DFT results

PBE+D3(BJ) gives ScB$_{3}$N$_{4}$ (Imm2) a crystallographic density D$_{x}$ of 2.671 g/cm³, a mean nearest-neighbour distance of 1.523 angstrom, an a-axis length of 2.661 angstrom, a length of lattice vector b of 12.29 angstrom, a unit cell dimension c of 5.074 angstrom and an average of the 3 shortest interatomic distances from the Sc site of 1.842 angstrom. GLLB-SC predicts that CdZn$_{3}$S$_{3}$Se (P3m1) has an electron effective mass m* of 0.18 m_0. DFT (PBEsol) gives the gallium aluminum nitride GaAl$_{3}$N$_{4}$ (Pm) (Pm order with 42% unlike pairs) a calculated band gap of 3.49 eV. Measurements on Al0.75Ga0.25N (alloy, wurtzite, P63mc) find a band gap of 5.25 eV (film, 300 K, deep-UV photoluminescence). DFT (PBEsol) predicts that the tantalum niobium oxide TaNb$_{3}$O$_{8}$ (Cmmm) (+0.5% uniaxial strain along [001]) has a mean density of states in a window of roughly ±0.4 eV centred on E$_{F}$ of 0.467 states/eV per atom, an energy relative to the unstrained structure of 0.227 meV atom⁻¹ and a uniaxial stress σ (positive in tension) of 1.151 GPa. DFT (PBEsol) gives rutile GeO$_{2}$ (P4$_{2}$/mnm) (+1% biaxial strain in the (100) plane) a calculated band gap of 1.43 eV. In the lab, unstrained GeO2 (rutile, P42/mnm) shows a band gap of 4.6 eV. RPBE predicts that W4S3Se5 (P3m1) (P3m1 order with 25% unlike pairs) has a calculated E$_{g}$ (direct) of 0.732 eV. WC predicts that tetragonal CaTiO$_{3}$ (I4/mcm) (remark: doubtful: it includes the strain energy of another functional's geometry) has a heat of formation of -3.35 eV/atom. As measured, CaTiO3 (Pnma) has a formation enthalpy of -1660.6 kJ/mol (298 K). PBE+U gives La2Cr2O7 (Cc) an atomic volume of 12.8 Å³/atom. MACE-MPA-0 (machine-learned potential) predicts that the hafnium vanadium titanium nitride HfVTiN$_{3}$ (P3m1) (remark: without LO-TO splitting) has an ω$_{max}$(Γ) of 495 cm-1. DFT (PBE) gives the titanium iron oxide TiFeO$_{3}$ (R3m) a crystallographic density D$_{x}$ of 3.586 g/cm³, a mean nearest-neighbour distance of 1.841 angstrom, an a-axis length of 5.684 angstrom, a unit cell dimension c of 7.535 angstrom and an average of the 3 shortest interatomic distances from the Ti site of 1.810 angstrom. As measured, TiFeO3 (ilmenite, R-3) has a density of 4.82 g/cm³. DFT (PBE) gives the gallium arsenide GaAs (Fm-3m) (on the lattice of InAs) a mean density of states in a window of roughly ±0.2 eV centred on E$_{F}$ of 0.725 states/eV per atom and a ⟨v$_{F}$⟩ of 8.198 10⁵ m/s. r2SCAN meta-GGA predicts that Na$_{4}$Br$_{3}$Cl (Pm-3m) (+1% biaxial strain in the (001) plane) has a direction-averaged hole mass m$_{h}$ (harmonic mean) of 1.112 m_0, an energy relative to the unstrained structure of 0.869 meV atom⁻¹ and a direction-averaged in-plane stress σ$_{ip}$ (positive for tension) of 0.618 GPa. WC predicts that the mercury manganese oxide Hg$_{2}$Mn$_{3}$O$_{8}$ (C2/m) has a largest local spin magnetic moment μ$_{spin}$ of 2.735 μ_B. PBE0 gives CsRbGe$_{2}$Cl$_{6}$ (Pm) a calculated E$_{g}$ (direct) of 5.430 eV. PBE+D3(BJ) predicts that Bi4Sb2Te9 (C2/m) (-4.5% uniaxial strain along [010]) has a longest Te–X distance (X = first-shell neighbor) of 3.228 angstrom and an average strain perpendicular to the loading direction of 1.475 %. PET-OMat-S (machine-learned potential) predicts that the lithium indium oxide LiInO$_{2}$ (I4$_{1}$/amd) (-1.2% biaxial strain in the (001) plane) has an atomic volume of 11.3 Å³/atom. WC gives Ga$_{4}$PN$_{3}$ (P-43m) an atomic volume of 13.8 Å³/atom. PET-OMAD-S (machine-learned potential) gives In$_{4}$PAs$_{3}$ (I-42m) a heat of formation of -0.20 eV/atom. DFT (PBEsol) predicts that CaSiO$_{3}$ (Pm-3m) (on the lattice of PbSiO3) has a B$_{0}$ of 141 GPa. In the lab, unstrained CaSiO3 (perovskite, Pm-3m) shows a bulk modulus of 232 GPa (298 K, isothermal). DFT (PBEsol) gives WMoS$_{2}$Se$_{2}$ (Pm) (remark: doubtful: it includes the strain energy of another functional's geometry) a heat of formation of -0.81 eV/atom. DFT (PBE) predicts that the cobalt silicide CoSi$_{2}$ (P-3m1) has a crystallographic density D$_{x}$ of 5.150 g/cm³, a mean nearest-neighbour distance of 2.338 angstrom, an a-axis length of 2.816 angstrom, a unit cell dimension c of 5.404 angstrom and an average of the 3 shortest interatomic distances from the Si site of 2.338 angstrom. When CoSi2 (Fm-3m) is measured, the density is 4.9 g/cm³ (300 K). PBE0@PBE gives SnGeO$_{4}$ (Pmn2$_{1}$) (+1% uniaxial strain along [100]) a calculated E$_{g}$ (direct) of 3.440 eV. r2SCAN meta-GGA gives Ga-II (I-43d) (-1.6% uniaxial strain along [111]) an atomic volume of 17.8 Å³/atom. Experimentally, unstrained Ga (Cmcm) has a volume of 18.63 Å³/atom (220 K, diffraction). r2SCAN meta-GGA gives a sheet of BiSbSe3 (remark: doubtful) an ionization energy of 5.84 eV.